First-principles data

Q: What does DFT-PBE give for Na2Ti3O7 (P21/m)?
A: The formation energy is -2.8 eV atom⁻¹.
In the lab, it shows a formation enthalpy of -3482 kJ/mol (298 K, Kubaschewski's thermochemical tables).

Task: estimate the DFT-r2SCAN result for KOH (P21/c).
Answer: formation energy -1.4 eV atom⁻¹
Measurements on KOH (P21/m) find a formation enthalpy of -424.7 kJ/mol (298 K).

Q: What does BLYP give for C15 LaRu2 (Fd-3m)?
A: The formation energy is -0.2 eV atom⁻¹.

Q: What does vdW-DF-cx give for Pb2MnO4 (P-421c)?
A: The formation energy is -1.5 eV atom⁻¹.

Q: What does DFT-HSE06 give for alpha-AgGaO2 (R-3m)?
A: The formation energy is -1.3 eV atom⁻¹.

Task: estimate the AM05 result for alpha-Ta5Si3.
Answer: formation energy -0.7 eV atom⁻¹
Experimentally, it has a formation enthalpy of -335 kJ/mol (298 K).

Task: estimate the DFT-PBE result for spinel ZnFe2O4 (Fd-3m).
Answer: formation energy -1.3 eV atom⁻¹
In experiments on it, the formation enthalpy is -1188 kJ/mol (298.15 K, assessed experimental thermochemistry).

Q: What does rev-vdW-DF2 give for Rb2ZrF6 (P-3m1)?
A: The formation energy is -3.5 eV atom⁻¹.

Task: estimate the revTPSS result for Tl3AsS4 (Pnma).
Answer: formation energy -0.3 eV atom⁻¹

Task: estimate the LAK result for perovskite BaZrS3 (Pnma).
Answer: formation energy -2.1 eV atom⁻¹

Q: What does HSEsol give for BaFe2Se3 (Pnma)?
A: The formation energy is -1.2 eV atom⁻¹.

Q: What does r²SCANh give for NdFeO3 (Pnma)?
A: The formation energy is -2.8 eV atom⁻¹.
In the lab, it shows a formation enthalpy of -1360 kJ/mol (compiled experimental thermochemistry).

Task: estimate the DFT-r2SCAN result for triclinic TlSbS2.
Answer: formation energy -0.4 eV atom⁻¹

Task: estimate the vdW-DF2 result for Ba4Ag3Ge20 (Pm-3n).
Answer: formation energy -0.3 eV atom⁻¹

Q: What does vdW-DF2 give for chalcopyrite CdSnAs2?
A: The formation energy is -0.1 eV atom⁻¹.
As measured, it has a formation enthalpy of -60.7 kJ/mol.

Task: estimate the BLYP result for kagome CsTi3Bi5.
Answer: formation energy -0.3 eV atom⁻¹

Task: estimate the revTPSS result for Bi2MnTe4 (R-3m).
Answer: formation energy -0.2 eV atom⁻¹

Q: What does HSE06+D3 give for ZrI3 (Pmmn)?
A: The formation energy is -1.1 eV atom⁻¹.
Experiment gives ZrI3 (phase not stated) a formation enthalpy of -397.48 kJ/mol (298 K).

Task: estimate the optB88-vdW result for RbSn2Br5 (I4/mcm).
Answer: formation energy -1.1 eV atom⁻¹

Q: What does MS2 give for PdSe (P42/mbc)?
A: The formation energy is -0.3 eV atom⁻¹.

Q: What does rev-vdW-DF2 give for Bi4GeTe7 (P-3m1)?
A: The formation energy is -0.2 eV atom⁻¹.
As measured, Bi4GeTe7 (P-3m1) has a formation enthalpy of -191 kJ/mol (quantitative DTA).

Q: What does rVV10 give for α-V2O5?
A: The formation energy is -2.4 eV atom⁻¹.
Experimentally, it has a formation enthalpy of -373 kcal/mol (298 K).

Task: estimate the r²SCANh result for Tl4PbTe3 (I4/mcm).
Answer: formation energy -0.4 eV atom⁻¹

Q: What does SCAN give for rhodochrosite (MnCO3) (R-3c)?
A: The formation energy is -1.7 eV atom⁻¹.
Experiment gives it a formation enthalpy of -213.9 kcal/mol (crystalline).